First-principles data

Formula; Symmetry; Method; Average volume per atom [Å3/atom]; expt.
SrGeTeO6; P312, trigonal; PBEsol; 14; volume = 13.34 Å³/atom (diffraction)
TmGaO3; Pnma, orthorhombic; r2SCAN; 11; -
LaPdCd; P-62m; r2SCAN; 24; -
double perovskite LiLa2TaO6; -; PBE0; 13; -
tantalum pentoxide; C2, monoclinic; r²SCANh; 11; Ta2O5 (Pmmm): volume = 12.73 Å³/atom (diffraction)
ordered Mg0.5Cd0.5Se; P-4m2, tetragonal; r²SCAN+rVV10; 27; -
Sc2AlB2; Cmmm, orthorhombic; r2SCAN; 13; -
tetragonal lithium metaborate; -; r²SCANh; 7; LiBO2 (P21/c): volume = 9.26 Å³/atom (diffraction)
Cr3MnGa2; P4mm, tetragonal; r2SCAN; 14; -
CaNi2F6; P-31m, trigonal; r²SCAN+U; 13; -
Tl2Hg5Te8; I-4m2, tetragonal; r²SCAN+rVV10; 35; -
NiAuSn2; P-3m1, trigonal; r²SCAN+rVV10; 19; -
ordered CdTe0.25S0.75; R3m, rhombohedral; r2SCAN; 28; -
La2Rh3Ga5; Ibam, orthorhombic; r2SCAN; 19; -
huntite-type YGa3(BO3)4; R32; r²SCAN+rVV10; 10; -
Ca2Si5N8; Cc; HSE06; 12; -